Simulation summary

KGeBr3 (R-3) / r2SCAN+rVV10 / formation enthalpy -1.12 eV/atom
Ga4GeS4 (I-4, No. 82) / r2SCAN meta-GGA / volume 22.2 A^3/atom
orthorhombic LiInS2 / r2SCAN meta-GGA (remark: without LO-TO splitting) / highest-frequency Γ mode without LO–TO splitting 379 cm^-1; vs measured: highest zone-centre phonon 400.4 cm⁻¹ (single crystal, polarized infrared reflectivity fit)
Li4SeBr2 (R3m) / r2SCAN+rVV10 / volume 20.5 A^3/atom
Cs2PdBr6 (I4/mmm, No. 139) / r2SCAN+rVV10 / formation enthalpy -1.13 eV/atom
pyrite-type SiAs2 / r2SCAN meta-GGA / solar absorptivity of a planar surface 51 % / localized surface plasmon resonance quality factor −ε_1/ε_2 at 633 nm 0.00 / reflectivity R(λ = 633 nm) 50 % / luminous transmittance in daylight (10 nm film) 19 % / difference in %R between polarizations (λ = 633 nm) 0 points / mean interband contribution to Im ε between 800 and 2500 nm 13.3
K4ZrTe3Se (Pnma, No. 62) / r2SCAN+rVV10 with independent particles and HSE06's gap / independent-particle electronic dielectric constant 4.39 / Abbe's number 7.6 / spread of the absorption onset energy E_onset between polarisations 0.09 eV / maximum theoretical power conversion efficiency (PCE) of a solar absorber layer 500 nm thick 3.0 % / linear absorption coefficient at a wavelength of 589 nm 0.00 per μm
KCuS (P63/mmc, No. 194) / r2SCAN+rVV10 / magnetic moment per atom 0.00 μB per atom